Br4 Pb1 Sn1 (space group P4/nmm); rVV10; hole effective mass (harmonic mean over directions) 1.046 m₀
Cd1 Sn1 Te4 Tl2 (space group I-42m), uniaxial [110] strain of +1.5%; GGA-PBE; hole effective mass (harmonic mean over directions) 0.462 m₀; strain energy per atom 0.542 meV per atom; uniaxial normal stress (compression negative) 0.367 GPa
SnSi2Ge3 (space group Cm), Cm order; rSCAN; hole effective mass (harmonic mean over directions) 0.108 m₀
WMo3S8 (space group Pmm2); GFN1-xTB (tight binding) (remark: doubtful: it relaxed to a cell whose proportions differ from the given one's by over 8%); hole effective mass (harmonic mean over directions) 0.942 m₀
cubic CsPbBr₃ (space group Pm-3m), +3% strain along [110], no Poisson relaxation; r²SCAN; hole effective mass (harmonic mean over directions) 0.191 m₀; strain energy per atom 3.418 meV per atom; uniaxial normal stress (compression negative) 0.913 GPa; vs expt.: unstrained CsPbBr3 (Pnma): hole mass = 0.26 m_e (angle-resolved photoelectron spectroscopy)
Cd2 S3 Zn1 (space group Imm2); r²SCAN; hole effective mass (harmonic mean over directions) 0.372 m₀
Br3 I3 Rb2 Sn1 (space group Fmm2); GGA-PBE (remark: doubtful); hole effective mass (harmonic mean over directions) 0.847 m₀
MoO2Br2 (space group Cc), +3% shear strain between [001] and [010]; DFT-LDA; hole effective mass (harmonic mean over directions) 0.825 m₀; strain energy per atom 1.705 meV per atom; shearing stress (τ) 0.864 GPa
Ge1 S1, freestanding sheet, at the lattice parameters of GeSe; DFT-LDA (remark: doubtful); hole effective mass (harmonic mean over directions) 0.326 m₀
Ag1 Br1 Cl1 In1 (space group Amm2), uniaxial [100] strain of -1.5%; rev-vdW-DF2; hole effective mass (harmonic mean over directions) 0.782 m₀
ordered Ga₀.₂₅Al₀.₇₅P₀.₅As₀.₅ (space group Pm), uniaxial [001] strain of +1.6%; GLLB-SC; hole effective mass (harmonic mean over directions) 0.302 m₀
K3 Rb1 Se1 Te4 (space group Imm2); DFT-LDA (remark: doubtful); hole effective mass (harmonic mean over directions) 4.169 m₀